First-principles data

r2SCAN predicts that V₂Si₂O₉ (Cm, #8) has a V/N of 18.7 Å³/atom. r2SCAN+rVV10 gives TcRh (P6̄m2, #187) a V/N of 13.7 Å³/atom. r2SCAN+rVV10 gives Lu₂SiI₂ (R3̄m, #166) a V/N of 30.7 Å³/atom. r2SCAN predicts that Ba₂ScRh₃ (R3̄m, #166) has a V/N of 22.1 Å³/atom. PBEsol predicts that Cu8Sn2S9 (P1) has a V/N of 18.3 Å³/atom. PBE gives CsRh₄Pb₄ (I4/m, #87) a V/N of 27.8 Å³/atom. r2SCAN gives La₃PS₃ (R3c, #161) a V/N of 24.5 Å³/atom. r2SCAN predicts that BeCo₂O₄ (Fd3̄m, #227) has a V/N of 8.1 Å³/atom. r2SCAN gives LiMg₂Ga (Fm3̄m, #225) a V/N of 18.0 Å³/atom. In experiments on it, the volume is 17.72 Å³/atom (diffraction). PBE gives L12 Pt3Pb (Pm-3m) a V/N of 17.6 Å³/atom. Experimentally, Pt3Pb (Pm-3m) has a volume of 16.71 Å³/atom (diffraction). r2SCAN gives Ta3Nb2As4 (Cm) a V/N of 18.7 Å³/atom. r2SCAN+rVV10 predicts that TlCdGaS₄ (I4̄, #82) has a V/N of 24.8 Å³/atom. r2SCAN gives ThRu2Ge2 (I4/mmm) a V/N of 18.2 Å³/atom. r2SCAN+rVV10 predicts that barium metavanadate (P3̄1m, #162) has a V/N of 13.4 Å³/atom. r2SCAN gives krutaite (copper diselenide) a V/N of 19.2 Å³/atom. In experiments on CuSe2 (Pnnm), the volume is 19.43 Å³/atom (diffraction). r2SCAN+rVV10 gives HfBr₂F₂ (P4/mmm, #123) a V/N of 29.8 Å³/atom. PBE gives BaCa2Au3 (Cmcm) a V/N of 29.0 Å³/atom. r2SCAN+rVV10 predicts that W2TcSn (Fm-3m) has a V/N of 16.4 Å³/atom. r2SCAN gives Ti₅Sb₃ (I4/mcm, #140) a V/N of 18.7 Å³/atom. Experimentally, Ti5Sb3 (Pnma) has a volume of 19.00 Å³/atom (diffraction). r2SCAN+rVV10 predicts that CeN (Fm-3m) has a V/N of 16.2 Å³/atom. In the lab, CeN (Fm-3m) shows a volume of 15.73 Å³/atom (diffraction). r2SCAN+rVV10 predicts that YAgPo₂ (P4̄2₁m, #113) has a V/N of 31.3 Å³/atom. BEEF-vdW gives Li₄Mg₃O₅ (R3̄m, #166) a V/N of 9.0 Å³/atom. r2SCAN gives K₃TiF₇ (R3̄m, #166) a V/N of 17.0 Å³/atom. HSE06+D3 predicts that BiI3 (P-31m) has a V/N of 40.3 Å³/atom. As measured, BiI3 (R-3) has a volume of 42.23 Å³/atom (diffraction). r2SCAN predicts that cadmium stannate (Pbam, #55) has a V/N of 12.7 Å³/atom. Measurements on it find a volume of 12.51 Å³/atom (diffraction). r2SCAN predicts that Lu2MgNiCd (Cmcm) has a V/N of 21.8 Å³/atom. r2SCAN gives La₂SF₄ (R3̄m, #166) a V/N of 16.2 Å³/atom. r2SCAN predicts that La₂OsSiAs (P4/nmm, #129) has a V/N of 25.6 Å³/atom. r2SCAN gives Ba₃PbNd₈Pd₄O₂₀ (I4/m, #87) (spin-unpolarized) a V/N of 15.0 Å³/atom. r2SCAN predicts that ScZrNi₂Pb₂ (P4̄m2, #115) has a V/N of 20.0 Å³/atom. r2SCAN+rVV10 predicts that NaBiTeO₆ (P312, #149) has a V/N of 13.8 Å³/atom. HSE06+D3 gives BeAl₂As₂I₂ (P4̄2₁m, #113) a V/N of 25.4 Å³/atom.